Simulation summary

When substitutional hydrogen on the oxygen site (next to 1 Ti) in macedonite (O3PbTi) (dopant: H, 8.33%) is calculated with GGA-PBEsol, the lattice constant a is 3.924 Å, the lattice constant c is 3.972 Å, the mean distance from the doped site to its nearest neighbour is 2.006 Å and the change in volume per atom is -2.833 %.
We ran PBE+D3(BJ) on γ-GaSe (space group R3m) (biaxially strained by +2% in the (0001) plane) and found that its lattice constant a is 3.855 Å and its lattice constant c is 23.49 Å. When unstrained GaSe (3-layer polytype, R3m) is measured, a = 3.755, c = 23.92 Å.
We ran PBE+D3(BJ) on S4TaZr (space group P2/m) and found that its lattice constant a is 5.744 Å, its lattice constant b is 3.456 Å, its lattice constant c is 6.023 Å, its density is 5.561 g/cm³, its mean distance to the nearest neighbour is 2.483 Å and its β of the conventional cell is 90.31 °.
When substitutional germanium on the boron site (site 2 of 2) in B2InN3 (space group Cmc2_1) (1 out of 16) is calculated with GGA-PBEsol, the lattice constant a is 2.806 Å, the lattice constant b is 16.38 Å, the lattice constant c is 4.454 Å, the mean distance from the doped site to its 4 nearest neighbours is 1.854 Å and the change in volume per atom is 3.074 %.
When GaIn2Sb3 (space group P3m1) is calculated with GGA-PBEsol, the lattice constant a is 4.516 Å, the lattice constant c is 11.08 Å, the density is 5.637 g/cm³, the mean distance to the nearest neighbour is 2.735 Å and the shortest distance between two atoms is 2.652 Å.
We ran GGA-PBE on L12 MnPt3 (space group Pm-3m) and found that its lattice constant a is 3.928 Å. In the lab, it shows a = 3.897 Å (diffraction).
We ran r2SCAN meta-GGA on substitutional cadmium on the scandium site in zinc-blende NSc (space group F-43m) (1 out of 16) and found that its lattice constant a is 4.884 Å, its mean distance from the doped site to its 4 nearest neighbours is 2.266 Å and its change in volume per atom is 0.769 %.
We ran r2SCAN meta-GGA on Ag substituting for Cd (site 2 of 2) in CdHgZnS3 (space group P3m1) (16.7% Ag) and found that its lattice constant a is 4.016 Å, its lattice constant c is 20.12 Å, its mean distance from the doped site to its 4 nearest neighbours is 2.501 Å and its change in volume per atom is -0.856 %.
When InSn (space group C2/m) is calculated with GGA-PBEsol, the lattice constant a is 5.786 Å, the lattice constant b is 3.313 Å, the lattice constant c is 5.762 Å, the density is 7.501 g/cm³, the mean distance to the nearest neighbour is 3.287 Å and the β of the conventional cell is 110.6 °.
We ran GGA-PBE on substitutional zinc on the copper site in CuS4Ti2 (space group I4_1/amd) (1 out of 4) and found that its lattice constant a is 7.105 Å, its lattice constant c is 10.06 Å, its mean distance from the doped site to its 4 nearest neighbours is 2.306 Å and its change in volume per atom is 0.931 %.
We ran GGA-PBE on substitutional beryllium on the aluminum site in AlAs (1 out of 27) and found that its lattice constant a is 5.714 Å, its mean distance from the doped site to its 4 nearest neighbours is 2.317 Å and its change in volume per atom is -0.970 %.
We ran r2SCAN meta-GGA on substitutional aluminum on the silicon site (site 1 of 4) in Co2NiPtSi4 (space group Pm) (dopant: Al, 6.25%) and found that its lattice constant a is 5.181 Å, its lattice constant b is 3.296 Å, its lattice constant c is 5.885 Å, its mean distance from the doped site to its 8 nearest neighbours is 2.499 Å and its change in volume per atom is 0.504 %.
We ran r2SCAN meta-GGA on BaSrF4 (space group P4/nmm) and found that its lattice constant a is 4.223 Å, its lattice constant c is 12.07 Å, its density is 4.643 g/cm³, its mean distance to the nearest neighbour is 2.579 Å and its shortest distance between two atoms is 2.541 Å.
When Si3GeSn2 (space group P3m1) is calculated with r2SCAN meta-GGA, the lattice constant a is 4.087 Å, the lattice constant c is 10.31 Å, the density is 4.387 g/cm³, the mean distance to the nearest neighbour is 2.488 Å and the shortest distance between two atoms other than H is 2.417 Å.
We ran r2SCAN meta-GGA on substitutional lanthanum on the strontium site in cubic O3SrTi (1 out of 8) and found that its lattice constant a is 3.916 Å and its change in volume per atom is 0.242 %.
We ran GGA-PBEsol on HfZrTi2O8 (space group P2) and found that its lattice constant a is 5.468 Å, its lattice constant b is 5.481 Å, its lattice constant c is 5.745 Å, its density is 5.390 g/cm³, its mean distance to the nearest neighbour is 1.946 Å and its β of the conventional cell is 118.0 °.